DFT results

crystal & symmetry & system & method & remark & result & experimental value \\
\hline
PbHgSe2 & R3m & - & rev-vdW-DF2 & - & density 7.674 g/cm³; mean distance to the nearest neighbour 2.734 Å; lattice constant a 4.258 Å; lattice constant c 23.39 Å; mean distance from the Hg site to its 4 nearest neighbours 2.714 Å & - \\
NbTi5O12 & C2/m & -2.4% biaxial strain in the (001) plane & PBEsol & doubtful: the average over energy may be far from the value at the Fermi level itself, and can even change the other way & density of states within about 0.4 eV of the Fermi level 0.275 states/eV per atom & - \\
YLuAl2O6 & P-3m1 & +1.6% biaxial strain parallel to (10-10) & PBE & - & volume 12.0 Å³/atom & - \\
rock-salt ScN & - & - & AM05 & - & density of states at the Fermi level 0.028 states/eV per atom; shear modulus (Hill average) 165.3 GPa; Young's modulus (Hill average) 393.5 GPa; elastic constant C11 424.3 GPa; elastic constant C12 105.5 GPa; elastic constant C44 169.3 GPa & - \\
Al2AsSb & P-4m2 & +1% uniaxial strain along [110] & PBE & without LO-TO splitting & top optical phonon 348 cm-1 & - \\
PrLuAgZn & P4mm & - & SevenNet-l3i5 (machine-learned potential) & - & lowest optical phonon at the zone centre (negative if imaginary) 61.18 cm⁻¹ & - \\
LiBiS3 & R-3c & - & SevenNet-l3i5 (machine-learned potential) & doubtful: it relaxed to a cell whose proportions differ from the given one's by over 8% & energy of formation -0.20 eV/atom & - \\
L10 FePt & P4/mmm & +0.8% biaxial strain parallel to (001) & r2SCAN & - & net moment 1.78 μB/atom & unstrained FePt (P4/mmm): net moment = 1.7 μB/atom \\
PbNaO2 & P4/mmm & - & PBEsol & doubtful & lowest optical phonon at the zone centre (negative if imaginary) 81.04 cm⁻¹ & - \\
MgAu2SnS4 & I-4 & - & PET-OMAD-S (machine-learned potential) & - & lowest optical phonon at the zone centre (negative if imaginary) -36.84 cm⁻¹ & - \\
HfVN2 & P4/mmm & - & PBEsol & - & density of states within about 0.2 eV of the Fermi level 0.717 states/eV per atom; mean Fermi velocity 4.262 10⁵ m/s; spin polarisation near the Fermi level 34.66 %; largest spin moment on one atom 0.764 μB & - \\
Bi2SSeTe & P2/m & - & r2SCAN & doubtful: it includes the strain energy of another functional's geometry & energy relative to the R3m order with 100% unlike pairs -0.999 meV/atom & - \\
Al2Se3 & P-3m1 & - & GW (G0W0 from PBE) & - & calculated band gap 1.07 eV & Al2Se3 (wurtzite, P63mc): band gap = 3.1 eV (298 K) \\
Li2TaNbO6 & R-3 & +2% biaxial strain parallel to (0001) & PBE & - & mean electron mass 0.62 m_e & - \\
Cd3InAlO6 & R3m & - & PBEsol & - & density 6.333 g/cm³; mean distance to the nearest neighbour 2.068 Å; lattice constant a 3.412 Å; lattice constant c 44.88 Å; mean distance from the Cd site to its 4 nearest neighbours 2.164 Å & - \\
Ba3SnNb2O9 & P-3m1 & +2.25% [11-20]/[1-100] shear strain & PBEsol & - & mean distance to the nearest neighbour 2.165 Å; shortest distance from O to its first shell of neighbours 1.900 Å; longest distance from O to its first shell of neighbours 2.131 Å & - \\